DFT results

1. orthorhombic AgHgSI in P2₁2₁2₁: r2SCAN+D3 volume 30.8 Å³/atom; vs experiment: AgHgSI (Pmma): volume = 29.06 Å³/atom (diffraction)
2. triclinic FeNbI₆ in P1: r2SCAN+U+rVV10 volume 36.5 Å³/atom
3. cubic LiScPtSn in F4̄3m: GGA-PBE volume 17.4 Å³/atom
4. tetragonal Li₂MgZnAs₂ in I4̄2d: r²SCAN volume 18.4 Å³/atom
5. monoclinic ZrNF in P2₁/c: r²SCAN volume 12.7 Å³/atom
6. orthorhombic CsTlOF₂ in Cmcm: HSE volume 23.3 Å³/atom
7. orthorhombic N₂O₃ in P2₁2₁2₁: r2SCAN+D4 volume 14.0 Å³/atom; vs experiment: volume = 14.18 Å³/atom (diffraction)
8. Ba2GeH4 in Fmm2: HSE volume 19.2 Å³/atom
9. triclinic Fe₂CrO₃F₃ in P1̄: r2SCAN+U volume 11.4 Å³/atom
10. trigonal Ba₃Sn₈ in P3̄m1: DFT-LDA volume 34.9 Å³/atom
11. La2FeAlO6 in R-3: r2SCAN+U volume 11.6 Å³/atom
12. monoclinic TlCdSbTe₃ in Cc: r2SCAN+rVV10 volume 32.6 Å³/atom
13. monoclinic SrCaMo₂O₆ in P2₁/m: r2SCAN+U volume 12.5 Å³/atom
14. orthorhombic CsLuF₄ in Cmme: r²SCAN volume 17.1 Å³/atom
15. rhombohedral Li₆SrNiO₆ in R3̄m: GGA-PBE volume 9.3 Å³/atom
16. hexagonal KZnSb in P6̄m2: HSE volume 32.1 Å³/atom; vs experiment: KZnSb (P63/mmc): volume = 31.24 Å³/atom (diffraction)